AlGaIn₂O₆ in R3, #146, +0.8% (0001) biaxial strain / HSE06@PBE / calculated minimum direct energy gap 3.452 eV
Ga2S3 in Imm2 / HSE06@PBE / calculated minimum direct energy gap 2.820 eV; vs lab value: Ga2S3 (monoclinic, Cc): band gap = 3.05 eV (single crystal, 300 K, thermoreflectance)
molybdenum disulfide (MoS₂), 2D sheet, biaxial strain ε_∥ = +1.2% / DFT-LDA / calculated minimum direct energy gap 1.736 eV
ordered Cd₀.₅Zn₀.₅S in P4̄m2, #115 / HSE06@PBE / calculated minimum direct energy gap 2.344 eV
In5GaSe6, sheet / optB86b-vdW / calculated minimum direct energy gap 1.541 eV
NaRhO2 in Fd-3m / PBE0@PBE / calculated minimum direct energy gap 3.858 eV; vs lab value: NaRhO2 (R-3m): band gap = 1.8 eV (298 K, UV-vis diffuse reflectance)
ordered SnS₁.₂₅Se₀.₇₅ in P3m1, #156 / B3LYP / calculated minimum direct energy gap 1.772 eV; vs lab value: SnS1.25Se0.75 (alloy, P-3m1): optical gap = 1.71 eV (300 K, piezoreflectance)
Mg6CdZnO8 in P4/mmm, -0.75% biaxial strain in the (001) plane / HSE06@PBE / calculated minimum direct energy gap 4.518 eV